α-cristobalite germanium oxide; HSE06; theoretical direct gap Eg^dir 5.45 eV; vs experimental value: GeO2 (rutile, P42/mnm): band gap 4.68 eV
RbRh2As2 (space group I4/mmm); r2SCAN+rVV10; total magnetic moment per atom 0.00 μB/atom
BaNdO(BO3) (space group Pm); r2SCAN (remark: without LO-TO splitting); maximum zone-center phonon frequency (no LO-TO splitting) 1365 cm⁻¹
InSiHS (space group P2_1/m); r2SCAN+rVV10; E_form -0.31 eV atom⁻¹
MgAlSiN3 (space group Cc); r2SCAN; dh 1.5 pC/N; maximum shear piezoelectric coefficient 8.8 pC/N; maximum thickness-shear electromechanical coupling coefficient k² 10.1 %
HfBeSi (space group P6_3/mmc); r2SCAN; crystallographic density Dx 8.52 g/cm³; atomization energy per atom 5.63 eV atom⁻¹; total DOS at the Fermi energy 0.119 per eV per atom
ordered K0.5Li0.5CoO2 (space group R-3m); PBEsol; mean atomic volume 9.3 Å³ per atom
lead(II) selenide (space group Cmcm); r2SCAN, of the electrons alone; Δn 0.912; refractive index 3.896; vs experimental value: PbSe (rock salt, Fm-3m): refractive index 4.8 (300 K)
TlScS2 (space group R-3m), temperature: 600, bands: hse06, carriers: electrons, doping: 19; strained cells' levels (r2SCAN, without spin-orbit coupling); deformation potential constant E1 for electrons 4.1 eV
Mg2Zn2Ta2O9 (space group P3c1); r2SCAN+rVV10; mean atomic volume 10.8 Å³ per atom
tin(II) sulfide (space group R3); r2SCAN; mean atomic volume 28.1 Å³ per atom; vs experimental value: SnS (Pnma): volume 24.19 Å³/atom (diffraction)
Cs2NiAs2 (space group Cmcm); HSE06; theoretical direct gap Eg^dir 1.77 eV
PdTeS (space group Cc); r2SCAN with spin-orbit coupling; Eg (r2SCAN+SOC) 0.04 eV; topological bandgap Eg from r2SCAN 0.00 eV
K2GeO3 (space group Cmc21); PBEsol; mean atomic volume 18.0 Å³ per atom
wurtz-stannite Li2CdSiS4; G0W0 with spin-orbit coupling; theoretical band gap 4.56 eV; vs experimental value: band gap 3.76 eV
Nb5Co3B10 (space group C2/m); r2SCAN; total magnetic moment per atom 0.00 μB/atom
YAlBr6 (space group R3); r2SCAN; E_form -1.68 eV atom⁻¹
GeSi2O6 (space group P21/c); r2SCAN (remark: without LO-TO splitting); maximum zone-center phonon frequency (no LO-TO splitting) 1196 cm⁻¹
Sr3ZnSb2O9 (space group P-3m1); HSE06; theoretical direct gap Eg^dir 2.67 eV
GaSeCl (space group Pnnm); r2SCAN+D4; total magnetic moment per atom 0.00 μB/atom
MgCoSi2 (space group Cmcm); PBE; theoretical band gap 0.00 eV
tungstic oxide (space group R3c); r2SCAN+rVV10; E_form -2.32 eV atom⁻¹; vs experimental value: WO3 (P21/c): formation enthalpy -842.9 kJ/mol
SrNi2Si2 (space group I4/mmm); PBE; E_form -0.56 eV atom⁻¹
ReTc2C (space group P-6m2); linear response in r2SCAN; electron-phonon mass enhancement parameter λ 0.43